At the r²SCAN level, In7Te10 [R32] (+2.4% biaxial strain in the (11-20) plane) shows a theoretical Eg^dir of 1.379 eV. According to PBE0@PBE, LaLuO3 (lanthanum lutetium oxide) [P-3m1] (at 6 GPa) has a theoretical Eg^dir of 6.218 eV. When LaLuO3 (Pnma) is measured, the optical gap is 5.6 eV (at an unstated temperature, on a single crystal). According to GGA-PBEsol, scheelite-type lead tungstate has a theoretical Eg^dir of 3.222 eV. As measured, it has an optical gap of 4.2 eV (room-temperature reflectance maximum). At the PBE0@PBE level, GaBN2 [Pmm2] (at 3 GPa) shows a theoretical Eg^dir of 4.582 eV. According to PBE0, InTe (indium monotelluride) [P-6m2] has a theoretical Eg^dir of 1.404 eV. Experimentally, InTe (tetragonal TlSe-type, I4/mcm) has a band gap of 0.4 eV (77 K, scanning tunnelling spectroscopy). At the HSE06@PBE level, HfSSe [R3m] (+1.2% uniaxial strain along [1-100]) shows a theoretical Eg^dir of 1.874 eV. At the r²SCAN level, a sheet of Bi2InSbTe6 shows a theoretical Eg^dir of 1.015 eV. According to r²SCAN, Pb2ZrTiO6 (PZT 50/50) [P4/mmm] has a theoretical Eg^dir of 2.010 eV. According to HSE, InPS3 [C2/m] (on the lattice of AgPS3) has a theoretical Eg^dir of 2.064 eV. According to GW (G₀W₀@PBE), AlGa2NP2 [Imm2] (at 20 GPa) has a theoretical Eg^dir of 1.368 eV. According to GW (G₀W₀@LDA), BiScO3 (bismuth scandate) [P3m1] has a theoretical Eg^dir of 2.265 eV. At the GGA-PBEsol level, an isolated sheet of PbO (lead(II) oxide) (+0.5% uniaxial strain along a shortest lattice vector) shows a theoretical Eg^dir of 2.638 eV. At the r2SCAN+D3(BJ) level, BiTeCl (bismuth tellurochloride) [P63mc] (-0.8% biaxial strain in the (0001) plane) shows a theoretical Eg^dir of 1.591 eV. In the lab, unstrained BiTeCl (polar hexagonal layered, P63mc) shows a band gap of 0.7 eV (optical spectroscopy). According to HSE, HfZrPb2O6 [P4mm] has a theoretical Eg^dir of 3.728 eV. According to HSE06@PBE, YTaO4 (yttrium tantalate) [P21] has a theoretical Eg^dir of 5.246 eV. When YTaO4 (C2/c) is measured, the band gap is 5.0 eV (transmittance). According to GGA-PBEsol, NiPt3Ti4Ge4 [R3m] has a theoretical Eg^dir of 1.212 eV. According to GFN1-xTB (tight binding), W4Se7Te [P3m1] (-3.6% biaxial strain in the (0001) plane) has a theoretical Eg^dir of 0.979 eV. According to rev-vdW-DF2, MoW3Se7Te [P3m1] (+3% uniaxial strain along [1-100], other dimensions held) has a theoretical Eg^dir of 0.805 eV. At the PW91 level, ZnCdMg2S4 [P3m1] (on the lattice of Mg2CdZnSe4) shows a theoretical Eg^dir of 1.591 eV. According to HSE06@PBE, MgZnO2 [R3m] (+1.6% biaxial strain in the (0001) plane, other dimensions held) has a theoretical Eg^dir of 3.237 eV. As measured, MgZnO2 (alloy, P63mc) has a band gap of 4.5 eV (film). According to r²SCAN, BaPbTi2O6 [Pmm2] has a theoretical Eg^dir of 2.978 eV. At the HSE06@PBE level, Ge5SiN8 [I-4] shows a theoretical Eg^dir of 3.820 eV. According to PBE+D3(BJ), W2S3Te [Imm2] (+1% uniaxial strain along [100], other dimensions held) has a theoretical Eg^dir of 0.691 eV. According to HSE, GaSc5N6 [P4/mmm] (+2% biaxial strain in the (001) plane) has a theoretical Eg^dir of 1.094 eV. At the GGA-PBEsol level, WHfO5 [I4mm] shows a theoretical Eg^dir of 1.451 eV. According to PBE0@PBE, an isolated sheet of Sn2SSe has a theoretical Eg^dir of 1.988 eV. At the GGA-PBEsol level, 51R-silicon carbide (+1% biaxial strain in the (0001) plane) shows a theoretical Eg^dir of 2.986 eV. Experiment gives unstrained SiC (cubic, F-43m) a smallest direct gap of 6.0 eV (300 K). According to HSE06@PBE, CdZnSeTe [Pm] (+2% biaxial strain in the (001) plane, other dimensions held) has a theoretical Eg^dir of 1.229 eV. At the B3LYP level, YN [P63/mmc] (started as wurtzite) shows a theoretical Eg^dir of 2.475 eV. Experimentally, YN (Fm-3m) has a smallest direct gap of 1.45 eV (powder, optical absorption edge). According to HSE, an isolated sheet of ZrHfSe4 (+3% uniaxial strain along a shortest lattice vector) has a theoretical Eg^dir of 1.132 eV. According to PBE+D3, SnSi5C6 [P3m1] (-2.4% biaxial strain in the (0001) plane) has a theoretical Eg^dir of 2.023 eV. At the GGA-PBE level, PbGe2SiO8 [C2] (+1% uniaxial strain along [100], other dimensions held) shows a theoretical Eg^dir of 1.710 eV.